First-principles data

Calculations on an ultrathin sheet of In$_2$Si$_2$P$_3$Br$_3$ with DFT (PBEsol) (remark: doubtful) yield an E$_{vac}$ − E$_{CBM}$ of 4.21 eV.
Calculations on LaSn$_2$BiO$_6$ in R$\bar{3}$ with DFT (PBEsol) yield a V/N of 16.4 Å³/atom.
With HSE06 hybrid DFT, we obtain for Nb$_5$W in P4/mmm a calculated E$_{gap}$ of 0.00 eV.
Calculations on Zr6B3N2 in C2/m with MACE-MPA-0 (machine-learned potential) yield a B$_0$ of 158 GPa.
Calculations on KF$_5$ in I4$_1$/amd with HSE06 hybrid DFT yield a calculated minimum direct band gap of 2.143 eV.
With DFT (PBEsol), we obtain for zirconium monotelluride in P$\bar{6}$m2 (+1.5% [1$\bar{1}$00] uniaxial strain) a calculated E$_{gap}$ of 0.00 eV.
With rVV10, we obtain for C$_9$H$_7$N$_3$OTe in P$\bar{1}$ a B$_0$ of 14 GPa.
Calculations on Mo$_8$Ni in I4/mmm with DFT (PBEsol) yield a softest optical mode frequency at q = 0 (negative if unstable) of 75.62 1/cm.
With rVV10, we obtain for C$_5$H$_5$FIN in P2$_1$/m a V/N of 13.4 Å³/atom.
Calculations on BeMg$_3$Se$_2$Te$_2$ in Pmm2 with DFT (PBEsol) yield a B$_0$ of 47 GPa.
Calculations on IrCuZnGa in I-4m2 (+2.4% biaxial strain in the (001) plane, other dimensions held) with r2SCAN meta-GGA yield a density of states within about 0.2 eV of the Fermi energy of 0.323 states/eV per atom, an average v$_F$ of 7.293 10⁵ m/s, a strain energy E$_s$ of 16.92 meV atom⁻¹ and an average of the two in-plane principal stresses (tension taken as positive) of 7.981 GPa.
Calculations on zinc aluminate spinel in Fd$\bar{3}$m (+1.2% isotropic strain within the (111) plane) with DFT (PBEsol) yield a V/N of 9.7 Å³/atom. Experimentally, unstrained ZnAl2O4 (Fd-3m) has a volume of 9.44 Å³/atom (diffraction).